Calculated properties

cubic Ba₂PtInO₆ (Fm3̄m), C_O, on 1 of 24 sublattice sites; hybrid DFT (HSE06) (remark: doubtful: it includes the strain energy of another functional's geometry); substitution energy 4.4 eV
tetragonal SrRh₄Si₃ (P4/mmm), Srᵢ (q = 0), 32-atom host supercell; HISS; density of states within about 0.4 eV of the Fermi level 0.328 states/eV per atom
tetragonal Cu₂HgSnS₄ (I4̄2m), Te_Sn, on 1 of 5 sublattice sites; TASK; calculated widest gap near the Fermi level 0.626 eV; calculated gap between filled and empty levels 0.626 eV; vs measured: undoped Cu2HgSnS4 (I-42m): band gap 0.83 eV (powder, UV/Vis/NIR diffuse reflectance)
Fe4CoAl, (110) film, about 8 Å thick, with Ga for the outermost Al; DFT (PBEsol); net magnetic moment 1.8 μB/atom
tetragonal GaMoO₄F (100) surface (P4/nmm), film thickness 10.2 Å; DFT (r2SCAN) (remark: doubtful: it includes the strain energy of another functional's geometry); surface energy 0.5 J/m2
monoclinic Pd₅Se (C2/m); HISS; density of states within about 0.2 eV of the Fermi level 0.487 states/eV per atom
monoclinic PdGeS₂Se (C2/m), Te_S (2-fold site), on 1 of 12 sublattice sites; DFT (PBEsol); calculated widest gap near the Fermi level 0.805 eV; calculated gap between filled and empty levels 0.805 eV
orthorhombic EuCu₂Ge₂ (Fmmm); rMS-RPBEl; net magnetic moment 1.4 μB/atom